Calculations on MoWCo4 [P-6m2] with DFT (r2SCAN) yield a density of 12.20 g/cm³, a mean distance to the nearest neighbour of 2.430 Å, a lattice constant a of 4.630 Å, a lattice constant c of 7.560 Å and a mean distance from the Mo site to its 16 nearest neighbours of 2.743 Å.
Calculations on B2 CoAl [Pm-3m] with DFT (PBE) yield a density of 6.118 g/cm³, a mean distance to the nearest neighbour of 2.474 Å, a lattice constant a of 2.857 Å and a mean distance from the Co site to its 8 nearest neighbours of 2.474 Å. When it is measured, the density is 6.04 g/cm³ and a = 2.854 Å (β).
Calculations on LaBi3 [Pm-3m] with DFT (PBE) yield a density of 10.02 g/cm³, a mean distance to the nearest neighbour of 3.553 Å, a lattice constant a of 5.025 Å and a mean distance from the Bi site to its 12 nearest neighbours of 3.553 Å. Measurements on it find a = 4.99 Å.
With DFT (r2SCAN), we obtain for ZnHfO3 [R3c] a density of 8.451 g/cm³, a mean distance to the nearest neighbour of 2.004 Å, a lattice constant a of 5.274 Å, a lattice constant c of 14.29 Å and a mean distance from the Hf site to its 6 nearest neighbours of 2.081 Å.
Calculations on Ca2TiBiO6 [Fm-3m] with DFT (PBEsol) yield a density of 5.339 g/cm³, a mean distance to the nearest neighbour of 2.139 Å, a lattice constant a of 8.137 Å and a mean distance from the Ca site to its 12 nearest neighbours of 2.879 Å.
With DFT (PBE), we obtain for Cu2InAlSe4 [P-3m1] a density of 4.880 g/cm³, a mean distance to the nearest neighbour of 2.371 Å, a lattice constant a of 3.948 Å, a lattice constant c of 14.74 Å and a mean distance from the Se site to its first shell of neighbours of 2.485 Å.
With DFT (PBEsol), we obtain for HfSn3Se8 [P-4m2] a density of 6.295 g/cm³, a mean distance to the nearest neighbour of 2.632 Å, a lattice constant a of 4.465 Å, a lattice constant c of 15.43 Å and a mean distance from the Se site to its 2 nearest neighbours of 2.634 Å.
With DFT (PBEsol), we obtain for Sr3GeTe [P3m1] a density of 4.363 g/cm³, a mean distance to the nearest neighbour of 3.233 Å, a lattice constant a of 5.061 Å, a lattice constant c of 7.945 Å and a mean distance from the Te site to its 7 nearest neighbours of 3.495 Å.
Calculations on cubic BaTiO3 [Pm-3m] (+0.75% biaxial strain in the (110) plane) with DFT (PBEsol) yield a density of 6.057 g/cm³, a mean distance to the nearest neighbour of 2.160 Å, a shortest distance from Ti to its first shell of neighbours of 1.995 Å, a longest distance from Ti to its first shell of neighbours of 2.007 Å and a strain normal to the (110) plane of -0.425 %. In the lab, unstrained BaTiO3 (cubic, Pm-3m) shows a density of 6.02 g/cm³.
Calculations on GaB3N2As2 [Pmm2] with rev-vdW-DF2 yield a density of 4.180 g/cm³, a mean distance to the nearest neighbour of 1.638 Å, a lattice constant a of 3.168 Å, a lattice constant b of 6.368 Å, a lattice constant c of 5.514 Å and a mean distance from the Ga site to its 2 nearest neighbours of 1.809 Å.
Calculations on ScSbTe3 [C2] with DFT-LDA yield a density of 6.424 g/cm³, a mean distance to the nearest neighbour of 2.869 Å, a lattice constant a of 10.65 Å, a lattice constant b of 7.519 Å, a lattice constant c of 7.397 Å and a β of the conventional cell of 106.5 °.
With DFT (PBEsol), we obtain for Hf2N2O [I4/mmm] a density of 7.830 g/cm³, a mean distance to the nearest neighbour of 2.012 Å, a lattice constant a of 3.966 Å, a lattice constant c of 10.81 Å and a mean distance from the Hf site to its 4 nearest neighbours of 2.079 Å.
With DFT (PBEsol), we obtain for MnNiF4 [Cmmm] (remark: not the ground state) a density of 4.393 g/cm³, a mean distance to the nearest neighbour of 2.017 Å, a lattice constant a of 6.685 Å, a lattice constant b of 6.734 Å, a lattice constant c of 3.185 Å and a mean distance from the Mn site to its 6 nearest neighbours of 2.098 Å.
Calculations on HfZrTiSe6 [P3m1] with DFT (r2SCAN) yield a density of 6.797 g/cm³, a mean distance to the nearest neighbour of 2.635 Å, a lattice constant a of 4.937 Å, a lattice constant c of 9.160 Å and a mean distance from the Se site to its first shell of neighbours of 3.016 Å.
With DFT (PBE), we obtain for Al5P2As3 [R3m] a density of 3.121 g/cm³, a mean distance to the nearest neighbour of 2.422 Å, a lattice constant a of 3.988 Å, a lattice constant c of 48.85 Å and a mean distance from the Al site to its 4 nearest neighbours of 2.443 Å.
With PBE+D3(BJ), we obtain for InTaCl8 [P2] a density of 3.456 g/cm³, a mean distance to the nearest neighbour of 2.344 Å, a lattice constant a of 5.907 Å, a lattice constant b of 7.829 Å, a lattice constant c of 6.093 Å and a β of the conventional cell of 98.90 °.
Calculations on Bi2P2Te3 [R-3m] with DFT (PBEsol) yield a density of 7.589 g/cm³, a mean distance to the nearest neighbour of 2.876 Å, a lattice constant a of 4.098 Å, a lattice constant c of 38.94 Å and a mean distance from the Te site to its first shell of neighbours of 2.827 Å.
With DFT (PBE), we obtain for BiAlSe3 [R3c] a density of 6.085 g/cm³, a mean distance to the nearest neighbour of 2.627 Å, a lattice constant a of 7.055 Å, a lattice constant c of 17.96 Å and a mean distance from the Bi site to its 6 nearest neighbours of 2.944 Å.
With DFT (r2SCAN), we obtain for Th2Si [I4/mcm] a density of 9.986 g/cm³, a mean distance to the nearest neighbour of 3.092 Å, a lattice constant a of 7.388 Å, a lattice constant c of 5.997 Å and a mean distance from the Si site to its 10 nearest neighbours of 3.110 Å.
Calculations on niobia (Nb2O5) [Pbam] with DFT (PBEsol) yield a density of 3.666 g/cm³, a mean distance to the nearest neighbour of 1.848 Å, a lattice constant a of 5.653 Å, a lattice constant b of 12.02 Å, a lattice constant c of 3.544 Å and a mean distance from the Nb site to its 4 nearest neighbours of 1.886 Å. As measured, Nb2O5 (phase not stated) has a density of 4.47 g/cm³ (given as specific gravity).
With DFT (PBEsol), we obtain for MgCdGa [I-4m2] a density of 5.021 g/cm³ and a mean distance to the nearest neighbour of 2.823 Å.
With DFT (PBEsol), we obtain for SrAl2Ge2 [P-3m1] a density of 4.170 g/cm³, a mean distance to the nearest neighbour of 2.679 Å, a lattice constant a of 4.225 Å, a lattice constant c of 7.390 Å and a mean distance from the Sr site to its 6 nearest neighbours of 3.149 Å. Experimentally, SrAl2Ge2 (P-3m1) has a = 4.225, c = 7.448 Å (trigonal CaAl2Si2-type, 300 K, powder X-ray diffraction).
With DFT (PBEsol), we obtain for Li2TaVO6 [R3] a density of 5.719 g/cm³, a mean distance to the nearest neighbour of 1.858 Å, a lattice constant a of 5.047 Å, a lattice constant c of 13.49 Å and a mean distance from the V site to its 6 nearest neighbours of 1.900 Å.
Calculations on Nb2Re2Se7Te [Pm] with PBE+D3(BJ) yield a density of 8.287 g/cm³, a mean distance to the nearest neighbour of 2.560 Å, a lattice constant a of 5.979 Å, a lattice constant b of 3.293 Å, a lattice constant c of 12.61 Å and a β of the conventional cell of 90.03 °.